Calculated properties

Li2Fe3RuO8 in P6_3mc by r²SCAN+U -> calculated E_g^dir 1.07 eV
AgCuIn2Se4 in I-4 by HSE06 -> calculated E_g^dir 0.82 eV; vs experiment: AgCuIn2Se4 (alloy, I-42d): band gap 1.14 eV (film, optical absorption)
cesium tungstate in Pnma by HSEsol -> calculated E_g^dir 6.35 eV, calculated band gap including spin-orbit coupling 6.35 eV, mass density 5.31 g/cm³, ΔE vs. competing phases -120 meV atom⁻¹
Ag2BeS2 in Ibam by r²SCANh -> calculated E_g^dir 1.45 eV, mass density 5.53 g/cm³
cesium hexafluorocobaltate(IV) in I4/mmm by r2SCAN -> calculated E_g^dir 0.95 eV
Rb2HgO2 in I4/mmm by r²SCAN+rVV10 -> calculated E_g^dir 2.62 eV
PdSe2I6 in P-1 by HSE06 -> calculated E_g^dir 1.73 eV
ZnHf(BO3)2 in R-3 by HSE06 -> calculated E_g^dir 6.65 eV, mass density 6.06 g/cm³, ΔE vs. competing phases 49 meV atom⁻¹
LiCaP in P6_3/mmc by HSE06 -> calculated E_g^dir 2.39 eV
Na2Te2 in P63/mmc by HSE06 -> calculated E_g^dir 0.90 eV
LiRhTiO4 in Imma by HSE06 -> calculated E_g^dir 2.76 eV
Ag2CdSiSe4 in I-42m by HSE06 -> calculated E_g^dir 1.46 eV
Na2CuMgF6 in P2_1/c by r2SCAN -> calculated E_g^dir 1.06 eV
K2CaXeO6 in Fm-3m by PBE -> calculated E_g^dir 1.49 eV
LiPtAsS2 in Cmc2_1 by PBE -> calculated E_g^dir 1.18 eV
RbAg2Br3 in Cmc2_1 by r²SCAN+rVV10 -> calculated E_g^dir 2.26 eV
yttrium oxyselenide in P-3m1 by r2SCAN -> calculated E_g^dir 2.90 eV
Na5LiSi2O7 in P1 by HSE06 -> calculated E_g^dir 5.34 eV
LiNbSe2 in P6_3/mmc by HSEsol -> calculated E_g^dir 1.83 eV, mass density 6.13 g/cm³
TlAuS in Pmma by HSE06 -> calculated E_g^dir 0.88 eV
lead bromide in Cmce by PBE -> calculated E_g^dir 2.91 eV; vs experiment: PbBr2 (Pnma): band gap 4.23 eV (from exciton spectrum)
Ac4BiO4Br in C2/m by r²SCANh -> calculated E_g^dir 0.44 eV, mass density 8.44 g/cm³
Cs4BiSbCl12 in R-3m by HSE06 -> calculated E_g^dir 1.38 eV
Te2Se in P1 by HSE06 -> calculated E_g^dir 0.33 eV